{"formula": "TiSi2O6", "sg": "C222", "case": "on the lattice of GeSi2O6", "xc": "LDA+U", "computed smallest direct gap [eV]": 4.817}
{"formula": "AuCuSn2", "sg": "P-3m1, no. 164", "case": "-2.4% biaxial strain in the (10-10) plane", "xc": "PBE", "volume [Å³ per atom]": 21.1}
{"formula": "ordered In0.75Ga0.25P", "sg": "P-43m, no. 215", "experiment": "In0.75Ga0.25P (P63mc): band gap 1.6 eV (nanostructure, 10 K, photoluminescence assigned to band-to-band emission)", "xc": "HSEsol", "computed smallest direct gap [eV]": 1.365}
{"formula": "ordered Nb0.5Ta0.5MoS4", "sg": "P-6m2, no. 187", "xc": "LDA", "remark": "doubtful", "density of states within about 0.4 eV of the Fermi level [states/eV per atom]": 0.341}